DFT results

DFT (PBEsol) predicts that MnSe [Fm-3m] (remark: not the ground state) has a density of states within about 0.2 eV of the Fermi level of 0.600 states/eV per atom, a mean Fermi velocity of 5.623 10⁵ m/s, a spin polarisation near the Fermi level of -22.15 %, a shear modulus (Hill average) of 37.64 GPa, a Young's modulus (Hill average) of 92.32 GPa and an elastic constant C11 of 134.6 GPa.
PET-OMat-S (machine-learned potential) predicts that monoclinic LiYO2 [P21/c] (-1.2% biaxial strain in the (001) plane) has an energy relative to the unstrained cell of 1.900 meV/atom and a mean in-plane stress, positive in tension of -1.910 GPa.
PET-OMat-S (machine-learned potential) predicts that ZrCu [P4/nmm] has a formation energy of -0.14 eV/atom.
SevenNet-0+D3(BJ) (machine-learned potential) predicts that ordered InSe0.5S0.5 [P-6m2] (remark: without LO-TO splitting) has a highest zone-center phonon frequency of 284 cm-1.
CHGNet 0.3.0 (machine-learned potential) predicts that maricite-type NaMnPO4 (-1% isotropic strain within the (100) plane) (remark: not the ground state) has a volume of 12.3 Å³/atom. Experiment gives unstrained NaMnPO4 (Pnma) a volume of 11.46 Å³/atom (diffraction).
DFT (r2SCAN) predicts that HfZrTi2O8 [Pm] has a volume of 10.8 Å³/atom.
PBE+D3(BJ) gives ordered SnS1.75Se0.25 [P3m1] (ε = +4.5% along [0001], all other strain components zero) a hole mass (harmonic mean over directions) of 0.502 m_e, an energy relative to the unstrained cell of 3.346 meV/atom and a uniaxial stress, positive in tension of 0.994 GPa.
DFT (PBEsol) predicts that ordered Cd0.75Zn0.25Se [P21] (uniaxial strain ε = +0.5% along [001]) has a hole mass (harmonic mean over directions) of 0.183 m_e, an energy relative to the unstrained cell of 0.057 meV/atom and a uniaxial stress, positive in tension of 0.243 GPa.
SevenNet-l3i5 (machine-learned potential) predicts that TiNiAl [Amm2] has a volume of 14.0 Å³/atom.
rev-vdW-DF2 gives Sc2Ge2Se5 [P-3m1] a mean electron effective mass of 0.24 m_e.
DFT (LDA) gives GaAlO3 [R3c] a calculated band gap of 3.78 eV. In the lab, GaAlO3 (alloy, R-3c) shows a band gap of 6.45 eV (film, XPS energy-loss onset).
PBE+D3(BJ) predicts that W2MoReSe8 [P3m1] (uniaxial strain ε = -1% along [1-100]) has a density of states within about 0.4 eV of the Fermi level of 0.250 states/eV per atom, a spin polarisation near the Fermi level of 5.15 %, a largest spin moment on one atom of 0.119 μB, an energy relative to the unstrained cell of 1.128 meV/atom and a uniaxial stress, positive in tension of -1.545 GPa.
DFT (PBEsol) predicts that CaAu5 [P6/mmm] has a density of 14.13 g/cm³, a mean distance to the nearest neighbour of 2.834 Å, a lattice constant a of 5.489 Å, a lattice constant c of 4.617 Å and a mean distance from the Ca site to its 18 nearest neighbours of 3.447 Å.
DFT (r2SCAN) predicts that a sheet of SnSTe has a work function of 5.35 eV.
DFT (PBE) gives Ta2WRu9 [P4/mmm] (+1% biaxial strain in the (001) plane) a calculated band gap of 0.00 eV.
DFT (PBE) gives BaVO3 [Pm-3m] (remark: doubtful) a largest spin moment on one atom of 0.229 μB.
RPBE predicts that Sc2O2Te [I4/mmm] has a lowest optical phonon at the zone centre (negative if imaginary) of 36.02 cm⁻¹.
DFT (PBE) gives RuCoNiSi6 [P3m1] (+0.75% isotropic strain within the (0001) plane) a density of states within about 0.2 eV of the Fermi level of 0.382 states/eV per atom, an energy relative to the unstrained cell of 1.062 meV/atom and a mean in-plane stress, positive in tension of 1.729 GPa.
DFT (PBEsol) gives a two-dimensional crystal of PbBrI (remark: doubtful) an ionization energy of 6.74 eV.
MACE-MPA-0 (machine-learned potential) predicts that TiWNi2 [P4/mmm] has a formation energy of -0.09 eV/atom.
DFT (r2SCAN) gives YF3 [Pm-3m] a calculated smallest direct gap of 8.414 eV.
AM05 gives Nb3W3Co6Ag [Cm] a density of states within about 0.4 eV of the Fermi level of 1.105 states/eV per atom.
SevenNet-0 (machine-learned potential) gives TiCoCu2Al8 [P422] an elastic constant C44 of 12.69 GPa, a Poisson's ratio (Hill average) of 0.440, a longitudinal speed of sound in a polycrystal of 5.280 km/s, a transverse speed of sound in a polycrystal of 1.727 km/s and an elastic Debye temperature of 236.9 K.
DFT (PBE) gives ordered MgS0.8Te0.2 [I-4m2] a volume of 25.0 Å³/atom.
DFT (r2SCAN) gives ordered Ba0.5Sr0.5Ge3 [Fm-3m] a volume of 23.5 Å³/atom.
optB88-vdW gives BaSrTi2O6 [Fm-3m] a volume of 12.6 Å³/atom.
DFT (PBEsol) gives Ba2YTaO6 [P4/mmm] (uniaxial strain ε = -2% along [110]) a mean transverse strain of 0.393 %.
revPBE gives fluorite HfO2 a static dielectric constant of 44.4. In experiments on it, the static permittivity is 22 (single crystal, 298 K, stabilized with 15% yttria).
rSCAN gives 2H-WSe2 [P63/mmc] (+3% isotropic strain within the (0001) plane) a calculated band gap of 0.86 eV. Measurements on unstrained WSe2 (P63/mmc) find a band gap of 1.25 eV (an indirect gap, at an unstated temperature).
DFT (PBEsol) gives In2GaN2As [Imm2] a formation energy of -0.10 eV/atom.
DFT (r2SCAN) predicts that SnCdSi2O6 [C2/c] (using the SnZnSi2O6 cell parameters) has a mean distance to the nearest neighbour of 1.743 Å and a mean distance from the Cd site to its 4 nearest neighbours of 2.257 Å.
DFT (PBEsol) gives ordered Mg0.25Zn0.75O [P3m1] (-3.6% biaxial (11-20) strain at constant perpendicular cell length) a mean distance to the nearest neighbour of 1.925 Å, a shortest distance from Zn to its first shell of neighbours of 1.927 Å and a longest distance from Zn to its first shell of neighbours of 1.948 Å.